Computed values

compound; symmetry; case; experiment; theory; result
LuPO₄; P6₂22; -; LuPO4 (I41/amd): density = 6.53 g/cm³; GGA-PBEsol; "a-axis length 6.763 Å; length of lattice vector c 6.191 Å; density 5.483 g/cm3; mean NN distance 1.659 Å; minimum pair distance r_min around Lu sites 2.251 Å"
MgCoO₂; Pmc2₁; -1.5% (001) biaxial strain; -; GGA-PBEsol; "a-axis length 3.188 Å; lattice constant b 5.468 Å; length of lattice vector c 5.232 Å; density 4.196 g/cm3; mean NN distance 1.940 Å; distance from oxygen to the closest atom in its first coordination shell 1.936 Å"
YNiSb; F4̄3m; -; a = 6.312 Å (diffraction); r²SCAN; "a-axis length 6.332 Å; density 7.049 g/cm3; mean NN distance 2.742 Å"
Zn5S3Se2; R3m; -; -; GGA-PBE; "a-axis length 3.932 Å; length of lattice vector c 48.28 Å; density 4.477 g/cm3; mean NN distance 2.383 Å"
ZrNb₂N₃; P3̄m1; at a pressure of 6 GPa; -; GGA-PBEsol; "a-axis length 3.118 Å; length of lattice vector c 7.615 Å; density 8.265 g/cm3; mean NN distance 2.194 Å; distance from niobium to the closest atom in its first coordination shell 2.185 Å; longest Nb–X distance (X = first-shell neighbor) 2.186 Å"
ScInAlN3; P3m1; -; -; GGA-PBE; "a-axis length 3.151 Å; length of lattice vector c 7.690 Å; density 5.747 g/cm3; mean NN distance 2.190 Å"
ordered Cd₀.₆Zn₀.₄S₀.₆Se₀.₄; R3m; uniaxial [11̄00] strain of -3%; -; GGA-PBEsol; "a-axis length 3.989 Å; length of lattice vector c 50.23 Å; density 5.086 g/cm3; mean NN distance 2.416 Å; distance from selenium to the closest atom in its first coordination shell 2.448 Å; longest Se–X distance (X = first-shell neighbor) 2.625 Å"
Li₂PdP₂O₇; Imma; uniaxial [100] strain of +1.5%; Li2PdP2O7 (Imma): a = 12.586, b = 7.495, c = 5.812 Å (powder XRD, on the paper's own axes); GGA-PBE; "a-axis length 6.603 Å; lattice constant b 13.15 Å; length of lattice vector c 7.244 Å; density 3.108 g/cm3; mean NN distance 1.657 Å; distance from lithium to the closest atom in its first coordination shell 1.979 Å"
ordered PtSe₁.₅Te₀.₅; P3̄m1; -; -; r2SCAN+D3(BJ); "a-axis length 3.821 Å; length of lattice vector c 20.48 Å; density 9.680 g/cm3; mean NN distance 2.564 Å"
Ba3WO6; Fm-3m; -; -; GGA-PBE; "a-axis length 8.940 Å; density 6.431 g/cm3; mean NN distance 2.246 Å"
TiSi₂O₆; C222; -; -; GGA-PBEsol; "a-axis length 5.156 Å; lattice constant b 9.436 Å; length of lattice vector c 5.825 Å; density 2.344 g/cm3; mean NN distance 1.643 Å"
Ba2Mn3Ge; Pmc21; -; -; GGA-PBE; "a-axis length 4.135 Å; lattice constant b 10.07 Å; length of lattice vector c 8.020 Å"
ordered CuIn₀.₅Al₀.₅O₂; C2/m; uniaxial [010] strain of -1.6%; -; LDA; "a-axis length 11.44 Å; lattice constant b 2.974 Å; length of lattice vector c 5.401 Å; density 6.078 g/cm3; mean NN distance 1.868 Å; distance from oxygen to the closest atom in its first coordination shell 1.819 Å"
TaNb3P4; C2; -3% biaxial strain in the (001) plane; -; GGA-PBEsol; "a-axis length 4.552 Å; lattice constant b 10.94 Å; length of lattice vector c 4.756 Å; density 8.181 g/cm3; mean NN distance 2.444 Å; distance from niobium to the closest atom in its first coordination shell 2.444 Å"
K₆Na₃MnSb₄; P6₃/mmc; -; -; GGA-PBE; "a-axis length 10.25 Å; length of lattice vector c 10.65 Å"
W₃NbS₄Te₄; Pm; -1.2% (010) biaxial strain; -; r2SCAN+D3(BJ); "a-axis length 6.058 Å; lattice constant b 3.317 Å; length of lattice vector c 13.20 Å; density 8.032 g/cm3; mean NN distance 2.533 Å; distance from niobium to the closest atom in its first coordination shell 2.411 Å"